GaIn2LuO6 (space group P-6m2) by hybrid DFT (HSE06) -> computed Eg (direct) 3.273 eV
Ag2O3 (space group Fdd2), ε_biax = -3% in the (100) plane, all other strains zero by optB88-vdW (remark: doubtful: it relaxed to a cell whose proportions differ from the given one's by over 8%) -> elastic strain energy 17.03 meV atom⁻¹, average in-plane stress (tensile positive) -7.635 GPa
AgNiC4N4 (space group Cmcm) by rVV10 (remark: without LO-TO splitting) -> ω_max(Γ) 2180 1/cm
AlZn3Ba (space group I4mm) by optB88-vdW -> V/N 22 Å^3/atom
In3RuFe2 (space group P4/mmm) by DFT-PBEsol -> transverse elastic wave velocity in the polycrystal 2.194 km/s, ΘD (elastic) 292.3 K
V2HfN (space group P4/nmm) by DFT (r2SCAN) -> E_f -1.0 eV atom⁻¹
Sr4K (space group R-3m) by DFT-PBEsol -> single-crystal elastic constant C33 25.54 GPa, single-crystal elastic constant C44 4.58 GPa, direction-averaged ωp 2.667 eV, in-plane Drude plasma frequency 2.695 eV, c-axis unscreened plasma energy 2.609 eV, ⟨ρλ⟩ (orientational average) 29.07 10⁻¹⁶ Ω m²
SnSi5C6 (space group P3m1) by DFT (r2SCAN) -> E_f -0.1 eV atom⁻¹
monoclinic Ga2S3, biaxially strained by -1.2% in the (001) plane by DFT (r2SCAN) -> V/N 22 Å^3/atom; vs measured: unstrained Ga2S3 (Cc): volume = 21.34 Å³/atom (294 K, diffraction)
RuZn2 (space group P4/mmm) by DFT (r2SCAN) (remark: doubtful) -> density of states within about 0.2 eV of the Fermi energy 0.546 states/eV per atom, average electron speed at the Fermi level 3.928 10⁵ m/s
AlInLi2Se4 (space group I-42m) by DFT (r2SCAN) -> computed band-gap energy 2.0 eV
ordered Sr0.5Ca0.5S (space group P4/mmm), biaxially strained by +1.5% in the (001) plane by DFT (r2SCAN) -> out-of-plane strain ε⊥ for the (001) orientation -0.482 %
In6Zr (space group Fm-3m) by DFT (r2SCAN) (remark: doubtful: two programs disagree under PBEsol) -> λ 1.079
PtNb5 (space group Cmmm) by DFT (r2SCAN) -> density of states within about 0.2 eV of the Fermi energy 0.767 states/eV per atom
InCoIrLu (space group F-43m) by DFT (r2SCAN) -> density of states within about 0.2 eV of the Fermi energy 0.408 states/eV per atom, average electron speed at the Fermi level 2.881 10⁵ m/s
NiSi (space group Pmmn), +3.38% shear deformation between [001] and [010] by vdW-DF3-opt2 -> density of states within about 0.2 eV of the Fermi energy 0.279 states/eV per atom, average electron speed at the Fermi level 5.857 10⁵ m/s